DFT results

According to HSE06, SrIn2CrBr6 (space group P-1) has a theoretical least direct gap of 2.98 eV.
According to HSE06, Ca1 Fe1 La1 Ni1 O6 (space group #7) has a theoretical least direct gap of 0.88 eV.
At the HSE06 level, C13H9Cu2IN4 (space group P21/m) shows a theoretical least direct gap of 2.41 eV, a theoretical band gap with spin-orbit coupling of 2.34 eV and a theoretical least direct gap with spin-orbit coupling of 2.36 eV.
According to HSE06, Sr2InTaO6 (space group P21/c) has a theoretical least direct gap of 6.00 eV, a theoretical band gap with spin-orbit coupling of 5.85 eV and a theoretical least direct gap with spin-orbit coupling of 5.95 eV. In the lab, it shows a band gap of 3.84 eV (powder, diffuse reflectance).
At the HSE06 level, Li3 S8 Sc3 Zr1 (space group #166) shows a theoretical least direct gap of 2.22 eV and a theoretical band gap with spin-orbit coupling of 2.18 eV.
At the HSE06 level, C36H38 (space group P-1) shows a theoretical least direct gap of 3.35 eV and a theoretical band gap with spin-orbit coupling of 3.36 eV.
According to HSE06, C10H20O4 (space group P-1) has a theoretical least direct gap of 7.07 eV and a theoretical band gap with spin-orbit coupling of 7.01 eV.
At the HSE06 level, UAmS3 (space group Pnma) shows a theoretical least direct gap of 0.27 eV.
At the HSE06 level, C24H30Fe4O14 (space group #2) shows a theoretical least direct gap of 1.62 eV.
At the HSE06 level, F9 Na1 Np2 (space group #62) shows a theoretical least direct gap of 3.73 eV.
At the HSE06 level, Li3VO4·8H2O (space group P1) shows a theoretical least direct gap of 5.77 eV and a theoretical band gap with spin-orbit coupling of 5.77 eV.
According to HSE06, CeGdCl3 (space group C2/m) has a theoretical least direct gap of 1.10 eV.
At the HSE06 level, Tl2WCl6 (space group I4/mmm) shows a theoretical least direct gap of 1.34 eV.
According to r2SCAN+rVV10, CsAgUTe3 (space group Cmcm) has a theoretical least direct gap of 0.59 eV and a theoretical band gap with spin-orbit coupling of 0.45 eV.
At the HSE06 level, F7 Rb2 Te1 (space group #15) shows a theoretical least direct gap of 1.70 eV and a theoretical band gap with spin-orbit coupling of 1.58 eV.
According to r2SCAN, Ca1 Cd2 F8 K1 (space group #47) has a theoretical least direct gap of 0.89 eV.